{"formula": "SnCd2Te3", "sg": "Pmn21", "xc": "HSE12s", "calculated minimum direct band gap [eV]": 1.987}
{"formula": "tetragonal Sc2InN3", "sg": "I4/mmm", "case": "+0.75% equibiaxial strain in (001)", "xc": "LDA", "calculated minimum direct band gap [eV]": 0.403}
{"formula": "monoclinic W2MoS6", "sg": "Cm", "xc": "rVV10", "calculated minimum direct band gap [eV]": 1.384}
{"formula": "trigonal Na3In3SeS5", "sg": "P31m", "case": "at a pressure of 1.5 GPa", "xc": "r²SCAN", "calculated minimum direct band gap [eV]": 2.598}
{"formula": "monoclinic HgSb2S4", "sg": "C2/m", "xc": "r2SCAN50", "calculated minimum direct band gap [eV]": 4.256}
{"formula": "tetragonal Ba2Sc2O5", "sg": "P4/mmm", "case": "at a pressure of 6 GPa", "xc": "HSE", "calculated minimum direct band gap [eV]": 3.014}
{"formula": "orthorhombic InVO4", "xc": "evGW0@r2SCAN", "calculated minimum direct band gap [eV]": 5.970}
{"formula": "tetragonal MgInAlSe4", "sg": "I-4", "case": "+0.5% equibiaxial strain in (110)", "xc": "DD-RSH-CAM", "calculated minimum direct band gap [eV]": 3.353}
{"formula": "tetragonal Na2TlNbO4", "sg": "I-42m", "xc": "r2SCAN+D3(BJ)", "calculated minimum direct band gap [eV]": 4.023}
{"formula": "tetragonal In2Ga2AlAs5", "sg": "I-4m2", "case": "(001) in-plane biaxial strain of +1.6%, no out-of-plane cell relaxation", "xc": "HSE", "calculated minimum direct band gap [eV]": 0.864, "strain energy [meV/atom]": 5.793, "average in-plane stress (tensile positive) [GPa]": 2.236}
{"formula": "elpasolite Cs2NaYF6", "sg": "Fm-3m", "xc": "LDA", "calculated minimum direct band gap [eV]": 6.699}
{"formula": "B1 BaTe", "xc": "rev-vdW-DF2", "calculated minimum direct band gap [eV]": 1.895}
{"formula": "orthorhombic CsMgAgS2", "sg": "Cmme", "xc": "HSE", "calculated minimum direct band gap [eV]": 3.389}
{"formula": "tetragonal rutile SnO2", "case": "+0.8% uniaxial deformation along [110]", "xc": "HISS", "calculated minimum direct band gap [eV]": 4.335, "strain energy [meV/atom]": 0.929, "σ (uniaxial, tension positive) [GPa]": 3.150, "lab value": "unstrained SnO2 (P42/mnm): band gap = 3.6 eV (bulk)"}
{"formula": "orthorhombic RbNa2P", "sg": "Pmmn", "case": "in the unit cell of CsNa2P", "xc": "r2SCAN0", "calculated minimum direct band gap [eV]": 1.517}
{"formula": "beta-MgCl2", "sg": "P-3m1", "xc": "HSE06+D3(BJ)", "calculated minimum direct band gap [eV]": 7.013, "lab value": "MgCl2 (R-3m): band gap = 9.2 eV"}
{"formula": "rhombohedral CsInO2", "sg": "R-3m", "xc": "TASK", "calculated minimum direct band gap [eV]": 3.584}
{"formula": "orthorhombic ordered CdS0.5Te0.5", "sg": "Pmn21", "case": "at a pressure of 1.5 GPa", "xc": "HSE", "calculated minimum direct band gap [eV]": 1.306}
{"formula": "orthorhombic Al3BP3As", "sg": "Pmm2", "case": "(001) in-plane biaxial strain of +1%, no out-of-plane cell relaxation", "xc": "HSE", "calculated minimum direct band gap [eV]": 1.532}
{"formula": "NaSbTe2", "sg": "R3m", "xc": "HSE", "calculated minimum direct band gap [eV]": 1.485, "lab value": "NaSbTe2 (alloy, Fm-3m): band gap = 0.47 eV"}
{"formula": "cubic PbZrF6", "sg": "Fm-3m", "xc": "GGA-PBEsol", "calculated minimum direct band gap [eV]": 5.392}
{"formula": "monoclinic SrW2O6", "sg": "C2/m", "xc": "GGA-PBEsol", "calculated minimum direct band gap [eV]": 1.328}
{"formula": "KLaTi2O6", "sg": "C2/m", "xc": "LDA", "calculated minimum direct band gap [eV]": 3.398}
{"formula": "cubic Rb2LiIrO6", "sg": "Fm-3m", "xc": "r²SCAN", "calculated minimum direct band gap [eV]": 0.387}
{"formula": "perovskite LaYO3", "xc": "DD-r2SCANH", "calculated minimum direct band gap [eV]": 7.324}
{"formula": "ferroelectric LiTaO3", "sg": "R3c", "case": "+0.8% equibiaxial strain in (10-10)", "xc": "TASK", "calculated minimum direct band gap [eV]": 4.891, "lab value": "unstrained LiTaO3 (R3c): smallest direct gap = 4.9 eV (298 K)"}
{"formula": "Sr2AuN", "sg": "R-3m", "xc": "HSE", "calculated minimum direct band gap [eV]": 1.215}
{"formula": "KRbNa2S2", "sg": "P4mm", "xc": "HSE", "calculated minimum direct band gap [eV]": 3.443}
{"formula": "trigonal BiGaSO6", "sg": "P312", "xc": "optB86b-vdW", "calculated minimum direct band gap [eV]": 2.329}
{"formula": "rhombohedral Rb3WO3F3", "sg": "R3", "xc": "HISS", "calculated minimum direct band gap [eV]": 7.126, "G_VRH [GPa]": 13.60, "Young's modulus E in the Hill approximation [GPa]": 35.81, "elastic stiffness coefficient c11 [GPa]": 55.89, "elastic stiffness coefficient c12 [GPa]": 28.92, "elastic stiffness coefficient c13 [GPa]": 24.32}
{"formula": "trigonal LiLaS2", "sg": "P-3m1", "case": "in the unit cell of LiYS2", "xc": "SCAN0", "calculated minimum direct band gap [eV]": 3.576}
{"formula": "triclinic AlPSSe3", "sg": "P1", "xc": "HSE", "calculated minimum direct band gap [eV]": 2.745}